Computed values

Calculations on RhCdTlCl6 [P312] (+0.5% biaxial strain in the (10-10) plane) with optB88-vdW yield a mean atomic volume of 29 Å³ per atom.
Calculations on PbRb2Sb2 [Ibam] with HISS yield a calculated min. direct gap of 1.078 eV and a reciprocal of the direction-averaged inverse hole effective mass of 0.557 m0.
Calculations on Pd3Ca2Si [R-3m] (+2% biaxial strain in the (11-20) plane) with HISS yield a density of states within about 0.2 eV of the Fermi energy of 0.167 states/eV per atom, an E_strained − E_unstrained of 8.288 meV atom⁻¹ and an average in-plane stress (tensile positive) of 3.551 GPa.
With SevenNet-0+D3(BJ) (machine-learned potential), we obtain for Ga2In2Se3Te [Cm] a softest optical mode frequency at q = 0 (negative if unstable) of 29.00 1/cm.
Calculations on InBiS3 [P21/m] with r²SCAN yield a lattice parameter a of 6.605 Å, a unit-cell edge length b of 3.899 Å, a length of lattice vector c of 10.01 Å, a density of 5.412 g cm⁻³, an average nearest-neighbor distance ⟨d_NN⟩ of 2.646 Å and a lattice parameter β (conventional cell) of 90.22 °.
Calculations on Cu2ScMg [P63/mmc] with SG4 yield a density of states within about 0.2 eV of the Fermi energy of 0.752 states/eV per atom.
With r²SCAN, we obtain for Y2ZrCu3 [P-3m1] a density of 6.521 g cm⁻³, an average nearest-neighbor distance ⟨d_NN⟩ of 2.837 Å, a lattice parameter a of 4.780 Å, a length of lattice vector c of 5.915 Å and an average Cu-site bond length (first coordination sphere) of 3.077 Å.
Measurements on Li2O (Fm-3m) find a volume of 8.23 Å³/atom (diffraction). With PET-OMat-S (machine-learned potential), we obtain for anticotunnite Li2O a mean atomic volume of 8 Å³ per atom.
Calculations on SnAgMg [P63/mmc] with r2SCAN+SOC yield a heat of formation of 0.0 eV/atom.
Calculations on PdPt5Ag2 [Immm] (-1.6% uniaxial strain along [001]) with HISS yield a calculated band gap of 0.0 eV.
With MACE-MPA-0 (machine-learned potential), we obtain for Pb2AgLiI6 [R3] (remark: without LO-TO splitting) an ω_max(Γ) of 138 1/cm.
Calculations on Cd3BeTe4 [P3m1] with r2SCAN+D3(BJ)-ATM yield a heat of formation of -0.4 eV/atom.